Simulation summary

Formula  Space group  System  Theory  Atomic volume [Å³/atom]  lab value
La2PdIrGa4  Amm2  -  HSE06 hybrid DFT  21  -
TiV3Mo2C3  P3m1, #156  -  MACE-MPA-0 (machine-learned potential)  12  -
Sn3HgSeTe3  Amm2, #38  -  DFT (PBEsol)  30  -
Ca3SrNb2O9  P-3m1, #164  -  r2SCAN meta-GGA  15  -
AuGeAs2  C2/m, #12  -  BLYP  23  -
Al2In2NP2As  Pm, #6  -  DFT-LDA  20  -
MgCd3Hg2S6  P3m1, #156  -  PET-OMAD-S (machine-learned potential)  25  -
IrAu3  I4/mmm, #139  -  r2SCAN meta-GGA  17  -
Hf2Cu  P4/mmm  -  MACE-MPA-0 (machine-learned potential)  19  Hf2Cu (I4/mmm): volume = 18.64 Å³/atom (diffraction)
zinc silicon nitride  R3m, #160  under 3 GPa  DFT-LDA  10  -
copper monoiodide  C2/m, #12  -  optB88-vdW  31  CuI (F-43m): volume = 29.08 Å³/atom (diffraction)
cesium bisulfide  R3m, #160  -  r2SCAN meta-GGA  31  -
gallium orthovanadate  C2/m, #12  -  r2SCAN+rVV10  11  -
Ba3Lu2O7  I4/mmm, #139  under biaxial strain of +2% in the (110) plane  SG4  17  -
Hf3ZrSi2  Fmm2, #42  -  r2SCAN meta-GGA  19  -
Mg2AgAu4  I4/mmm, #139  -  r2SCAN+rVV10  18  -
LaSe2  Immm  +1.5% biaxial strain in the (010) plane  r2SCAN0+SOC  30  -
Ba3Cu2O5  Immm, #71  -  r2SCAN+rVV10  16  -
Mg3ZnSe4  R-3m, #166  under 7.5 GPa  DFT (PBEsol)  18  -
SrCa5Te6  C2/m, #12  -  r2SCAN meta-GGA  33  -
MgWRh2  Cmmm, #65  -  SOGGA  15  -
LaYV2O8  I-4  -2% biaxial strain in the (100) plane  DFT (PBEsol)  12  -
CrNbC2  Pmm2, #25  -  r2SCAN+rVV10  10  -
In2Te5  I4/m  -  MACE-MPA-0 (machine-learned potential)  37  In2Te5 (C2/c): volume = 35.19 Å³/atom (diffraction)